Compound; Symmetry; System; Method; Remark; Result; experimental value
EuCo2Al9; P6/mmm, no. 191; at a pressure of 5 GPa; PBE; -; magnetic moment 0.58 μB/atom; -
Ti5CN4; C2/m, no. 12; -1% equibiaxial strain in (001); PBEsol; -; "lattice constant a 9.810 Å; lattice constant b 2.956 Å; lattice constant c 7.338 Å; density 5.500 g/cm³; mean distance to the nearest neighbour 2.090 Å; shortest distance from Ti to its first shell of neighbours 2.088 Å"; -
VSnSSe3; Pm, no. 6; -; PBE+D3(BJ); -; magnetic moment 0.13 μB/atom; -
willemite-II silicon nitride; I-43d, no. 220; -; PBE0@PBE; -; theoretical smallest direct gap 6.383 eV; Si3N4 (cubic spinel, Fd-3m): band gap = 4.8 eV (powder, soft X-ray absorption and emission spectroscopy)
Zn2TiSnO6; R3, no. 146; -; PBEsol; -; theoretical band gap 2.51 eV; -
ordered Sn0.25Ge0.75O2; C2/m, no. 12; +1% [001] uniaxial strain, lateral dimensions fixed; RPBE; -; hole mass (harmonic mean over directions) 1.397 m_e; -
Ge3Si5; Amm2; -; Tersoff (force field); without LO-TO splitting; highest zone-center phonon 506 cm-1; -
Cd2SnGeO6; R3, no. 146; -; PBEsol; -; lowest optical phonon at the zone centre (negative if imaginary) 77.21 cm⁻¹; -